1. HgMg<sub>3</sub>Se<sub>3</sub>Te in No. 156, (11-20) biaxial strain, ε = -1.2%: hybrid DFT (HSE06) minimum optical phonon frequency ω<sub>min</sub> at the Γ point (imaginary modes negative) 25.12 cm-1
2. Lu<sub>2</sub>CCl<sub>2</sub> in No. 166: HSE06+D3(BJ) computed VBM–CBM gap 1.69 eV
3. NbW<sub>2</sub>Mo<sub>5</sub> in No. 139: PET-OMAD-S (machine-learned potential) (remark: without LO-TO splitting) highest-frequency Γ mode without LO–TO splitting 270 cm-1
4. Ni<sub>2</sub>Cu<sub>2</sub>Al in No. 139, (001) biaxial strain, ε = -1%: DFT (PBEsol) DOS near E<sub>F</sub> (about ±0.2 eV) 0.427 states/eV per atom, strain energy per atom 0.634 meV/atom, mean biaxial stress (tension positive) -0.773 GPa
5. Fr2KInH2F4 in I4/mmm: DD-r2SCANH+SOC computed VBM–CBM gap 8.57 eV
6. CsLiHfBr<sub>4</sub>Cl<sub>2</sub> in No. 5: HSE03 computed VBM–CBM gap 4.48 eV
7. InGa2Al2As5 in I-4m2, -1.5% uniaxial strain along [110]: SevenNet-0 (machine-learned potential) (remark: without LO-TO splitting) highest-frequency Γ mode without LO–TO splitting 328 cm-1
8. 2H-WSe<sub>2</sub>: MACE-MPA-0+D3(BJ) (machine-learned potential) volume 20.6 Å3/atom; vs lab value: volume 20.15 Å³/atom (diffraction)
9. ordered NbAs<sub>0.125</sub>P<sub>0.875</sub> in No. 35, (010) biaxial strain, ε = -0.8%: MACE-MPA-0 (machine-learned potential) volume 15.6 Å3/atom
10. ordered CdS<sub>0.25</sub>Te<sub>0.75</sub> in No. 156: hybrid DFT (HSE06) ΔH<sub>f</sub> -0.59 eV/atom
11. GeBiF5 in C2/c: sX-LDA computed minimum direct energy gap 3.897 eV
12. Ag3AuTe2 in R32: PET-OMat-S (machine-learned potential) ΔH<sub>f</sub> -0.06 eV/atom
13. VTiCN in I41md: hybrid DFT (HSE06) (remark: doubtful: it includes the strain energy of another functional's geometry) ΔH<sub>f</sub> -1.13 eV/atom
14. SrPb<sub>2</sub>Te<sub>3</sub> in No. 164: B3PW91 computed VBM–CBM gap 2.09 eV
15. MgHg<sub>3</sub>ZnTe<sub>5</sub> in No. 160, at p = 6 GPa: HISS computed minimum direct energy gap 1.244 eV
16. In<sub>2</sub>Ga<sub>3</sub>As<sub>4</sub>P in No. 119: PET-MAD-S 1.6 (machine-learned potential) C<sub>44</sub> 45.75 GPa, Poisson's ratio (Hill) 0.259, H<sub>V</sub> (empirical estimate) 5.310 GPa, isotropic aggregate V<sub>P</sub> 4.551 km/s, speed of sound (shear waves, polycrystal) 2.596 km/s, θ<sub>D</sub> from elastic constants 295.8 K